Computed values

crystal, symmetry, experimental value, functional, remark, result
TiBe12, I4/mmm, "a = 7.36, c = 4.195 Å (ThMn12 type)", GGA-PBE, -, lattice parameter a 7.322 Å; c-axis length 4.155 Å
LiZnPO4, Cc, -, r2SCAN0, -, lattice parameter a 17.166 Å; b 9.692 Å; c-axis length 17.017 Å; crystallographic angle β 111.01 degrees
Cd12Ge17B8O58, P-4, "a = 14.928, c = 4.697 Å (293 K, diffraction)", GGA-PBEsol, -, lattice parameter a 14.947 Å; c-axis length 4.716 Å
Sr2YNbO6, P21/c, -, r2SCAN0, -, lattice parameter a 5.779 Å; b 5.853 Å; c-axis length 10.019 Å; crystallographic angle β 125.03 degrees
HoAu2, I4/mmm, a = 3.675 Å (C11 type), r2SCAN+rVV10, -, lattice parameter a 3.674 Å; c-axis length 8.923 Å
PrB6, Pm-3m, a = 4.129 Å (CaB6 type), SCAN, -, lattice parameter a 4.130 Å
hexagonal PtPb, -, a = 4.26 Å (NiAs type), PBE+D3, -, lattice parameter a 4.313 Å; c-axis length 5.508 Å
CdI2-type CoBr2, -, a = 3.728 Å (CdI2 type), B3LYP, it relaxed far from the starting structure, lattice parameter a 3.846 Å; c-axis length 9.086 Å
zincblende MnS, -, "a = 5.6 Å (sphalerite, 298 K)", PBE+U, -, lattice parameter a 5.694 Å
alpha-Cd3P2, P42/nmc, "a = 8.763, c = 12.3 Å", LDA, -, lattice parameter a 8.601 Å; c-axis length 12.087 Å
tetragonal CsAuI3 perovskite, -, "a = 8.284, c = 12.092 Å (297 K, diffraction)", HSEsol, -, lattice parameter a 8.212 Å; c-axis length 12.066 Å
Fe2Mo3O8, P6_3mc, "a = 5.782, c = 10.07 Å (single crystal, 300 K, synchrotron single-crystal XRD)", MS2, -, lattice parameter a 5.761 Å; c-axis length 9.993 Å